When a (100) slab of tetragonal AlInCu₂Te₄ [I4̄, No. 82] (12.2 Å thick layer) is calculated with HSE, the mean nearest-neighbor separation is 2.616 Å, the film thickness (nucleus to nucleus) is 12.12 Å and the shortest interatomic distance is 2.523 Å.
When Ga replacing Si (Ga_{Si}) in cubic RhRuMgSi [F4̄3m, No. 216] (on 1 of 8 sublattice sites) is calculated with HSE, the D(E) averaged from about 0.4 eV below to about 0.4 eV above EF is 0.249 states/eV per atom.
When a sheet of CdCl2-type CdBr2 [R-3m] (2 layers) is calculated with DFT-LDA, the VBM depth below vacuum is 7.37 eV.
We ran HSE on a (101̄0) slab of hexagonal ZrY₂Mg₆ [P6/mmm, No. 191] (7.7 Å thick layer) and found that its D(E) averaged from about 0.2 eV below to about 0.2 eV above EF is 0.940 states/eV per atom.
We ran r²SCAN on a (010) slab of monoclinic Ge₅S₂Se₂Te [Cm, No. 8] (3.9 Å thick layer) and found that its VBM depth below vacuum is 5.05 eV.
We ran GGA-PBEsol on a neutral Nb vacancy in NbNiCuAl [F-43m] (32-atom cell, from the pure elements) and found that its defect formation enthalpy ΔHf is -0.99 eV.
We ran HSE on the neutral S self-interstitial (Sᵢ) in rhombohedral HgCd₆S₄Se₃ [R3m, No. 160] (42-site supercell) and found that its calculated maximum bandgap in the neighbourhood of the Fermi energy is 1.256 eV and its calculated E_gap (HOMO-LUMO) is 1.256 eV.
When a (101̄0) slab of trigonal Zn₆S₅Se [P31m, No. 157] (5.7 Å thick layer) is calculated with GAM, the VBM depth below vacuum is 6.16 eV.
When Sb replacing Ge (Sb_{Ge}) in tetragonal V₂Sc₂GeSi [P4mm, No. 99] (on 1 of 4 sublattice sites) is calculated with SevenNet-l3i5 (machine-learned potential), the energy of substitution is 0.24 eV.
When a neutral missing Br atom (V_{Br}) (site 2 of 3) in orthorhombic AgRb₂Br₃ [Pnma, No. 62] (48 atoms per supercell, pure elements as reference) is calculated with DFT-LDA (remark: doubtful: it includes the strain energy of another functional's geometry), the defect formation enthalpy ΔHf is 4.04 eV.
When tetragonal PdTi₃Pt₄Si₂Ge₂ [I4mm, No. 107] is calculated with r²SCAN, the V/N is 15.7 A^3/atom.
When Ga replacing B (Ga_{B}) in tetragonal Mn₂YB₂ [I4/mmm, No. 139] (on 1 of 10 sublattice sites) is calculated with DFT-LDA, the D(E) averaged from about 0.4 eV below to about 0.4 eV above EF is 0.691 states/eV per atom, the spin polarization P close to the Fermi level is -0.49 %, the total spin magnetic moment of the cell is 17.51 μ_B and the highest spin magnetic moment among all atomic sites is 2.082 μ_B.
We ran r²SCAN on a neutral H interstitial in CaPt2Zn [C2/m] (36-atom cell) and found that its D(E) averaged from about 0.4 eV below to about 0.4 eV above EF is 0.329 states/eV per atom.
We ran GGA-PBEsol on a neutral missing K atom (V_{K}) in cubic RuTiK₂O₆ [Fm3̄m, No. 225] (40 atoms per supercell, pure elements as reference) and found that its defect formation enthalpy ΔHf is 3.79 eV.
We ran HISS on a (100) slab of tetragonal Ni₄Pd [I4/mmm, No. 139] (8.9 Å thick layer) and found that its calculated electronic band gap is 0.00 eV.
In the lab, GaS (P63/mmc) shows an ionisation energy of 6.5 eV. When a two-dimensional structure of monoclinic gallium(II) sulfide [C2/m, No. 12] (3-layer stack) is calculated with rVV10, the VBM depth below vacuum is 5.93 eV.
As measured, SiS2 (I-42d) has a volume of 21.34 Å³/atom (diffraction). When tetragonal SiS2 [I-42d] is calculated with r²SCAN, the V/N is 22.3 A^3/atom.
When N replacing O (N_{O}) (site 2 of 7) in triclinic CoBaP₂O₇ [P1̄, No. 2] (N doping level: 3.57%) is calculated with r²SCAN+rVV10, the total spin magnetic moment of the cell is 13 μ_B and the highest spin magnetic moment among all atomic sites is 2.787 μ_B.
When a two-dimensional structure of tungsten ditelluride is calculated with HSE, the CBM depth below vacuum is 3.47 eV.
When triclinic CdAgKSe₂ [P1̄, No. 2] is calculated with ωB97X, the calculated maximum bandgap in the neighbourhood of the Fermi energy is 6.933 eV and the calculated E_gap (HOMO-LUMO) is 6.933 eV.
When a (100) slab of tetragonal Bi₂Pd₄Sr [P4₂/mnm, No. 136] (12.3 Å thick layer) is calculated with BEEF-vdW, the work function Φ is 3.55 eV.
When a (110) slab of tetragonal TiZr₂Mg₂ [I4/mmm, No. 139] (6.4 Å thick layer) is calculated with r²SCAN+D3(BJ)-ATM, the calculated electronic band gap is 0.00 eV.
We ran PBEsol+DMFT on Ru replacing Ti (Ru_{Ti}) in tetragonal lead titanate [P4mm, No. 99] (on 1 of 8 sublattice sites) and found that its largest persistent d-electron local moment in the paramagnet is 1.602 μ_B and its maximum instantaneous local moment of a d shell is 1.993 μ_B.
We ran HSE on the (110) surface of Nb5Mo4Al [P4/mmm] (9.1 Å film) (remark: doubtful: it includes the strain energy of another functional's geometry) and found that its surface energy γ is 2.65 J/m2.